DFT results

Calculations on Ba3P14 in P-3 with r2SCAN+rVV10 yield a V/N of 27 Å3/atom. When Ba3P14 (P21/c) is measured, the volume is 24.94 Å³/atom (diffraction).